Calculated properties

Crystal; Symmetry; Case; Method; Remark; Result; lab value
ScPS₄; -; substitutional Pb on the Sc site (Pb_{Sc}) in a sheet, 1 in 6; HSEsol; -; "calculated widest gap near the Fermi level 2.102 eV; calculated gap between filled and empty levels 0.649 eV; net spin moment of the cell 1 μB; largest spin moment on one atom 0.154 μB"; -
MgCu2SiSe4; Pmn21; Sn substituting for Se (site 1 of 3), 12.5% Sn; HISS; -; calculated widest gap near the Fermi level 0.257 eV; -
LiCaCl₃; R3c; -; DSH; -; "calculated widest gap near the Fermi level 9.161 eV; calculated gap between filled and empty levels 9.161 eV"; -
Ba₄SiCl₄; C2/m; -; PBEsol+D3; -; "calculated widest gap near the Fermi level 0.278 eV; calculated gap between filled and empty levels 0.278 eV"; -
LuVO₄; C2/c; substitutional Na on the vanadium site (Na_{V}), 1 in 4; PBE0; -; "calculated widest gap near the Fermi level 3.688 eV; calculated gap between filled and empty levels 3.688 eV; net spin moment of the cell 4 μB; largest spin moment on one atom 0.702 μB"; LuVO4 (I41/amd): optical gap = 3.76 eV (at an unstated temperature, by optical absorption, on a single crystal)
Sb₃GaSe₆; Cmc2₁; substitutional As on the Se site (As_{Se}) (site 1 of 4), 1 in 24; HSE06+D3(BJ); -; "calculated widest gap near the Fermi level 0.933 eV; calculated gap between filled and empty levels 0.000 eV"; -
In₃GaAl₂As₆; Cm; neutral Ga-on-Al antisite (Ga_{Al}) (site 1 of 2), 36-atom cell; HSE; -; "calculated widest gap near the Fermi level 1.058 eV; calculated gap between filled and empty levels 1.058 eV"; -
cubic Hf₃N₄; -; substitutional La on the Hf site (La_{Hf}), 1 in 12; HSE; doubtful: the k-mesh, or the interpolation on it, may be too coarse; calculated widest gap near the Fermi level 1.727 eV; "undoped Hf3N4 (cubic Th3P4 type, I-43d): band gap = 1.8 eV (nearly direct; spectroscopy combined with theory, soft X-ray spectroscopy)"
Mg3Cd2ZnTe6; P-4m2; As substituting for Te (site 2 of 3), 1 in 24; DFT-LDA; doubtful: the moment doesn't fit the electron count, so bands are partly filled on this k-mesh; "calculated widest gap near the Fermi level 1.264 eV; calculated gap between filled and empty levels 0.000 eV"; -
Ca₂YAgSe₄; P2/m; -; DD-PBE0; -; "calculated widest gap near the Fermi level 1.750 eV; calculated gap between filled and empty levels 1.750 eV"; -
tetragonal SrTiO₃; -; substitutional Pb on the Sr site (Pb_{Sr}), 1 in 8; vdW-DF; -; "calculated widest gap near the Fermi level 1.969 eV; calculated gap between filled and empty levels 1.969 eV"; undoped SrTiO3 (perovskite, I4/mcm): band gap = 3.22 eV (single crystal, 8 K, photoluminescence)
Ba₃MgTaNbO₉; P3m1; -; DD-PBE0; -; "calculated widest gap near the Fermi level 5.087 eV; calculated gap between filled and empty levels 5.087 eV"; -